MgZr2N (R3m) / DFT (PBEsol) / direction-averaged ρλ: 14.04 10⁻¹⁶ Ω m² / (ρλ)_ab: 13.15 10⁻¹⁶ Ω m² / c-axis resistivity scaling figure of merit (ρ_0λ): 16.25 10⁻¹⁶ Ω m² / ν_H: 0.278 / v_L (polycrystal): 5.710 km s⁻¹ / speed of sound (shear waves, polycrystal): 3.166 km s⁻¹
AlB2-type ZrB2 (P6/mmm), biaxially strained by -0.5% in the (10-10) plane / HSE06 hybrid DFT / calculated electronic band gap: 0.00 eV
Ba2Mg2Bi2O (P63/mmc) / DFT (PBEsol) / volume per atom: 28.9 Å³ per atom
BSeF (Amm2), at the lattice parameters of BSF / PET-MAD-S 1.6+D3(BJ) (machine-learned potential) / lowest zone-centre optic mode frequency (negative when imaginary): 78.41 cm-1
Ni2AuAg (Fm-3m), at the lattice parameters of Ni2AuSn / PBEsol+DMFT / largest local d moment surviving at long times in the paramagnet: 0.493 μ_B / maximum equal-time d-shell moment: 1.018 μ_B / mass enhancement m*/m: 3.334
CdSiS3 (R-3) / DD-RSH-CAM / calculated direct gap E_g,dir: 2.778 eV
SnHfO3 (R3m) / PET-OMAD-S (machine-learned potential) (remark: without LO-TO splitting) / highest optical phonon frequency at Γ: 582 cm-1
Ta3NbW2 (P4/mmm) / HSE12 / near-Fermi-level density of states (DOS, window half-width ≈ 0.2 eV): 0.715 states/eV per atom
Ta3Nb4 (I4/mmm), biaxially strained by -1.6% in the (001) plane / AM05 / near-Fermi-level density of states (DOS, window half-width ≈ 0.2 eV): 1.472 states/eV per atom
MgCuPdAu (Pmmm), at the lattice parameters of MgPtPdAu / DFT-LDA / calculated electronic band gap: 0.00 eV
Hf2WAl3 (R-3m), +1.5% uniaxial strain along [0001] / r2SCAN meta-GGA / ⟨ε_⊥⟩: -0.374 %
Hf2SnSSe5 (Cm) / rVV10 / E_f: -0.96 eV atom⁻¹
Fr2Cu2TiTe4 (C222) / r²SCAN+D3(BJ) / m_e*: 0.75 m0
In3GaP2Sb2 (C2/m), on the lattice of In3GaAs2Sb2 / DFT (PBEsol) / lowest zone-centre optic mode frequency (negative when imaginary): -44.47 cm-1
GeSiC (P3m1) / GFN1-xTB (tight binding) / near-Fermi-level density of states (DOS, window half-width ≈ 0.2 eV): 0.184 states/eV per atom
Mg2CdHgSe4 (I-4) / PBEsol+D3 / E_f: -0.80 eV atom⁻¹
wurtzite BP / r2SCAN meta-GGA (remark: doubtful) / static dielectric constant κ: 8.8 [experimental value: BP (F-43m): static permittivity 11]
Ti2ZnN (P63/mmc) / r2SCAN meta-GGA / length of lattice vector a: 3.004 Å / unit-cell parameter c: 13.31 Å / mass density: 5.589 g cm⁻³ / average nearest-neighbour interatomic distance: 2.251 Å
TiNbRu3Ag (Amm2) / r2SCAN meta-GGA / mass density: 10.15 g cm⁻³ / average nearest-neighbour interatomic distance: 2.638 Å / length of lattice vector a: 3.168 Å / b-axis lattice constant: 4.387 Å / unit-cell parameter c: 12.99 Å / average nearest-neighbor distance at the 14-coordinate Ag site: 2.883 Å
BaMg2AgZn (I4mm) / r²SCAN+D3(BJ)+SOC / volume per atom: 25.6 Å³ per atom
V3Cu2 (I4/mmm), at 6 GPa / DFT (PBEsol) / near-Fermi-level density of states (DOS, window half-width ≈ 0.2 eV): 0.711 states/eV per atom
Cs3RbTe2 (P-4m2), at the lattice parameters of Cs3RbSe2 / WC / calculated direct gap E_g,dir: 2.088 eV
CaThI6 (C2/m) / DD-r²SCANH+SOC / calculated electronic band gap: 4.33 eV
CdO (Fm-3m), -2.25% biaxial strain in the (110) plane / PET-OMAD-S (machine-learned potential) (remark: without LO-TO splitting) / highest optical phonon frequency at Γ: 322 cm-1 [experimental value: unstrained CdO (rocksalt, Fm-3m): highest zone-centre phonon 262 cm⁻¹ (infrared measurements)]
CsK4H5 (C2/m) / DFT (PBEsol) (remark: without LO-TO splitting) / highest optical phonon frequency at Γ: 752 cm-1
KInS2 (I-4m2) / r2SCAN meta-GGA / volume per atom: 26.1 Å³ per atom [experimental value: KInS2 (C2/c): volume 27.91 Å³/atom (diffraction)]
CaPd2Sn (R-3m), [1-100] axis strained by +4.5%, remaining dimensions unchanged / DFT (PBEsol) / lowest zone-centre optic mode frequency (negative when imaginary): 71.59 cm-1
Mg2H2O3 (P-3m1), -1% [11-20] uniaxial strain / r²SCAN+D3(BJ) / volume per atom: 8.3 Å³ per atom
Zr2VZn (P4/mmm), at the lattice parameters of Ti2VZn / TM / near-Fermi-level density of states (DOS, window half-width ≈ 0.2 eV): 1.052 states/eV per atom / average v_F: 3.244 10⁵ m/s
CuZn2AlTe4 (I-42m) / EV93 / direction-averaged hole mass m_h (harmonic mean): 0.334 m0
Zr4MoAl3 (I4/mmm) / r2SCAN meta-GGA / near-Fermi-level density of states (DOS, window half-width ≈ 0.2 eV): 0.540 states/eV per atom
tetragonal zircon BiVO4 (I41/amd) / DFT (PBEsol) / E_f: -2.02 eV atom⁻¹